DFT results

PET-OMat-S (machine-learned potential) predicts that GeZrCSn in P3m1 (remark: doubtful: it includes the strain energy of another functional's geometry) has an E$_f$ of 0.37 eV atom⁻¹.
DFT (LDA) gives ordered Mg$_{0.5}$Zn$_{0.5}$O in Cmmm, orthorhombic a lattice parameter a of 7.657 Å, a lattice constant b of 7.707 Å, a lattice constant c of 3.246 Å, a mass density of 4.219 g cm⁻³ and a nearest-neighbor distance averaged over all atoms of 1.927 Å.
DFT-PBE gives alpha-MoSi$_2$ in I4/mmm, tetragonal (+1.2% [001] uniaxial strain) a lattice parameter a of 3.211 Å, a lattice constant c of 7.969 Å, a mass density of 6.151 g cm⁻³, a nearest-neighbor distance averaged over all atoms of 2.622 Å, a shortest Mo–X distance (X in the first shell) of 2.622 Å and a longest Mo bond length in the first coordination shell of 2.672 Å. Experiment gives unstrained MoSi2 (tetragonal C11, I4/mmm) a density of 6.3 g/cm³ (directly measured). Experiment gives unstrained MoSi2 (tetragonal CaC2 type, I4/mmm) a = 3.2, c = 7.861 Å.
SevenNet-0 (machine-learned potential) predicts that YNbO4 in P-4m2 has a cell volume per atom of 11.7 Å³ per atom. Experimentally, YNbO4 (C2/c) has a volume of 12.36 Å³/atom (diffraction).
DFT-PBE predicts that Ge$_5$Si$_9$ in C2, monoclinic (-0.8% isotropic strain within the (001) plane) has a hole effective mass m$_h$* harmonically averaged over directions of 0.175 mₑ, a ΔE vs. the undeformed cell of 1.479 meV/atom and a ⟨σ$_∥$⟩ (tension positive) of -1.378 GPa.
PBE+D3(BJ) predicts that WSSe in P-6m2, hexagonal (-0.8% isotropic strain within the (0001) plane) (remark: without LO-TO splitting) has a highest Γ-point phonon frequency of 432 cm⁻¹. Experiment gives WSSe (P3m1) a highest zone-centre phonon of 422 cm⁻¹ (film, 1 layer, 10 K, Raman).
PET-OMat-S (machine-learned potential) gives ScTiO$_3$ in P3m1, trigonal (5 GPa) a cell volume per atom of 10.4 Å³ per atom.
revPBE gives Pb$_2$Au$_5$O$_6$ in P-31m, trigonal an average DOS within approximately ±0.4 eV of the Fermi level of 0.297 states/eV per atom.
PBE+U gives MoCrO$_5$ in P4/n, tetragonal an E$_f$ of -1.93 eV atom⁻¹.
DFT-PBEsol gives TiSrO$_3$ in Amm2, orthorhombic (-1% isotropic strain within the (010) plane) (remark: doubtful) a cell volume per atom of 11.7 Å³ per atom. Measurements on unstrained TiSrO3 (Pm-3m) find a volume of 11.85 Å³/atom (diffraction).
PET-OMat-S (machine-learned potential) predicts that AlIn$_3$P$_2$As$_2$ in Pmm2, orthorhombic (+1.5% isotropic strain within the (001) plane) has a ΔE vs. the undeformed cell of 3.001 meV/atom and a ⟨σ$_∥$⟩ (tension positive) of 1.201 GPa.
DFT-PBEsol predicts that Ni$_2$Fe$_3$ in C2/m, monoclinic (-2.25% [001] uniaxial strain) has a magnetic moment per atom of 1.71 μB/atom. Measurements on unstrained Fe0.6Ni0.4 (alloy, Fm-3m) find a saturation moment per atom of 1.8 μB (experimental value quoted from Swartzendruber et al.).